Crystal  Symmetry  System  Theory  Remark  Result  measured
Sr$_2$GeO$_4$ (strontium orthogermanate)  I4/mmm  -  r2SCAN meta-GGA  -  highest zone-centre vibration of the computed cell 756.6 cm⁻¹  -
CaRh$_2$Sn$_2$  Fmmm  -  PET-MAD-S 1.6 (machine-learned potential)  -  highest zone-centre vibration of the computed cell 229.4 cm⁻¹  -
BaIn2Te3Se  C2  -  HSE06 hybrid DFT  -  highest zone-centre vibration of the computed cell 213.1 cm⁻¹; energy of mixing from BaIn2Te4 and BaIn2Se4 in the I422 structure 10.36 meV/atom  -
CaZnBiH  P3m1  -  r2SCAN meta-GGA  -  highest zone-centre vibration of the computed cell 1387 cm⁻¹  -
MnSnBr$_6$  R$\bar{3}$  -  PET-OMat-S (machine-learned potential)  -  highest zone-centre vibration of the computed cell 186.1 cm⁻¹  -
B1 zinc oxide  -  -  r²SCAN+D3(BJ)  -  highest zone-centre vibration of the computed cell 506.5 cm⁻¹  -
rutile WO2  P42/mnm  -  HSE06 hybrid DFT  doubtful: the cells may differ in a second way, such as a distortion that only some of them made, so their differences needn't come from the stated change  highest zone-centre vibration of the computed cell 731.4 cm⁻¹  -
Ca$_2$ThTe$_3$S  Amm2  -  r2SCAN meta-GGA  -  highest zone-centre vibration of the computed cell 229.0 cm⁻¹; energy of mixing from Ca2ThTe4 and Ca2ThS4 in the Cmmm structure 5.204 meV/atom  -
GaIn$_2$BP$_4$  Pm  -  GGA-PBEsol  -  highest zone-centre vibration of the computed cell 658.7 cm⁻¹  -
Cs$_2$ZrBrCl$_5$  Cm  -  r2SCAN meta-GGA  -  highest zone-centre vibration of the computed cell 312.2 cm⁻¹; energy of mixing from Cs2ZrCl6 and Cs2ZrBr6 in the P-3m1 structure 2.790 meV/atom  -
La$_3$Hf$_2$ScGa$_6$  Cmmm  -  PET-MAD-S 1.6 (machine-learned potential)  -  highest zone-centre vibration of the computed cell 207.4 cm⁻¹  -
Cs2Li4BiSb  Pmm2  -  r²SCAN+D3(BJ)  -  highest zone-centre vibration of the computed cell 398.6 cm⁻¹  -
IrPt$_5$  P4/mmm  -  MACE-MPA-0 (machine-learned potential)  -  highest zone-centre vibration of the computed cell 177.3 cm⁻¹  -
Y4SeS3Cl4  Fmm2  -  HSE06+D3  -  highest zone-centre vibration of the computed cell 325.9 cm⁻¹; energy of mixing from YSCl and YSeCl in the Pmmn structure 3.748 meV/atom  -
AgNS3  R3m  -  GGA-PBEsol  -  highest zone-centre vibration of the computed cell 823.9 cm⁻¹  -
CsVOBr4  C2  -  r2SCAN meta-GGA  -  highest zone-centre vibration of the computed cell 1068 cm⁻¹  -
Sb$_2$Ti$_4$O$_{11}$  C2/m  -  GGA-PBEsol  -  highest zone-centre vibration of the computed cell 907.4 cm⁻¹  -
CsRbHfBr$_4$I$_2$  Cm  -  r2SCAN meta-GGA  -  highest zone-centre vibration of the computed cell 195.2 cm⁻¹; energy of mixing from Rb2HfBr4I2 and Cs2HfBr4I2 in the C2/m structure 2.537 meV/atom  -
PTaO$_4$  Amm2  -  r2SCAN meta-GGA  -  highest zone-centre vibration of the computed cell 1118 cm⁻¹  -
TaIn2  P4/mmm  -  MACE-MPA-0 (machine-learned potential)  -  highest zone-centre vibration of the computed cell 181.8 cm⁻¹  -
Zn4SO3  P-43m  -  GGA-PBEsol  -  highest zone-centre vibration of the computed cell 465.5 cm⁻¹; energy of mixing from ZnS and ZnO in the F-43m structure 76.60 meV/atom  -
TaNbCr$_4$  I$\bar{4}$m2  -  PET-OMat-S (machine-learned potential)  -  highest zone-centre vibration of the computed cell 397.6 cm⁻¹; energy of mixing from TaCr2 and NbCr2 in the Fd-3m structure -1.238 meV/atom  -
Li$_2$Pd$_3$O$_4$  Immm  -  HSE06 hybrid DFT  -  highest zone-centre vibration of the computed cell 635.6 cm⁻¹  -
YBr3  C2/m  -  r²SCAN+D3(BJ)  -  highest zone-centre vibration of the computed cell 220.6 cm⁻¹  -
K$_4$ZnBiSb  R3m  -  r2SCAN meta-GGA  -  highest zone-centre vibration of the computed cell 271.4 cm⁻¹; energy of mixing from K4ZnSb2 and K4ZnBi2 in the R-3m structure 0.778 meV/atom  -
MnCr2S4  P-1  on the lattice of MnCr2Se4  GGA-PBEsol  -  highest zone-centre vibration of the computed cell 314.1 cm⁻¹; largest spin moment on one atom 4.160 μB  unstrained MnCr2S4 (Fd-3m): ordered moment 4.7 μB (powder, for Mn, 4.2 K, neutron diffraction)
SrPbCu4O4  I-4m2  -  HSE06 hybrid DFT  -  highest zone-centre vibration of the computed cell 601.2 cm⁻¹  -
MgZn$_3$Ge$_4$O$_{12}$  C2  -  r2SCAN meta-GGA  -  highest zone-centre vibration of the computed cell 836.9 cm⁻¹; energy of mixing from MgGeO3 and ZnGeO3 in the C2/c structure -1.556 meV/atom  -
Na$_2$SnCl$_5$F  Cm  -  GGA-PBEsol  -  highest zone-centre vibration of the computed cell 435.3 cm⁻¹  -
ferroelectric orthorhombic zirconia  -  -  GGA-PBEsol  -  highest zone-centre vibration of the computed cell 711.3 cm⁻¹  -
Li$_2$ZnBr$_2$Cl$_2$  Cmm2  -  r2SCAN meta-GGA  -  highest zone-centre vibration of the computed cell 369.2 cm⁻¹; energy of mixing from Li2ZnBr4 and Li2ZnCl4 in the P-42m structure 0.444 meV/atom  -
CaMnBr5Cl  P1  -  r²SCAN+rVV10  -  highest zone-centre vibration of the computed cell 314.5 cm⁻¹; largest spin moment on one atom 3.180 μB; energy of mixing from CaMnCl6 and CaMnBr6 in the C2 structure -3.834 meV/atom  -